LAK gives SnReSSe$_3$ in P3m1 a computed band gap of 0.0 eV.
rev-vdW-DF2 gives Nb$_4$S$_6$SeTe in P3m1 a computed band gap of 0.0 eV.
HSEsol gives SrZnOTe in Cmcm (cell parameters taken from SrNiOTe) a computed band gap of 0.0 eV.
PW91 predicts that RuCoCu$_4$Al$_6$ in P2/m (under 1.5 GPa) has a computed band gap of 0.0 eV.
DFT (LDA) gives PbC$_{11}$ in P$\bar{6}$m2 a computed band gap of 0.0 eV.
GW (G0W0 from PBE) predicts that GeSiS4 in P-4m2 has a computed band gap of 2.6 eV.
DFT-PBE gives SnGeSb4Te8 in C2/m a computed band gap of 0.0 eV.
DFT-r2SCAN predicts that NaCl-type GaAs has a computed band gap of 0.0 eV. Measurements on GaAs (ZnS type, F-43m) find a band gap of 1.35 eV (298 K).
rev-vdW-DF2 predicts that SnGeO$_2$ in Cmc2$_1$ (under 3 GPa) has a computed band gap of 1.3 eV.
DFT-r2SCAN gives Ge$_3$Si$_3$N$_8$ in Pm ((001) in-plane biaxial strain of +0.8%) a computed band gap of 3.7 eV.
DFT-PBEsol gives In$_3$AlAs$_4$ in R3m ((0001) in-plane biaxial strain of +0.75%) (remark: doubtful: so small a gap may close between the k-points) a computed band gap of 0.0 eV.
DFT-HSE06 gives an atomically thin sheet of Sn$_2$SSe (remark: doubtful: the k-points may have missed a band edge, or a crossing of bands) a computed band gap of 1.6 eV.
GW (G0W0 from PBE) gives SrTiO$_3$ in P4mm a computed band gap of 3.4 eV. Experimentally, SrTiO3 (cubic perovskite, Pm-3m) has a band gap of 3.2 eV.
SCAN predicts that CuAuClI in Pmm2 (remark: doubtful: so small a gap may close between the k-points) has a computed band gap of 0.1 eV.
PBE0 gives Sc$_2$PbS$_4$ in Pnma ((001) in-plane biaxial strain of +1.2%) a computed band gap of 3.2 eV.
DFT-r2SCAN gives Mo2Se3Te in P3m1 (-3% biaxial strain in the (0001) plane, other dimensions held) a computed band gap of 0.7 eV. Experiment gives Mo2Se3Te (alloy, P63/mmc) an optical gap of 1.42 eV (1 layer, photoluminescence peak).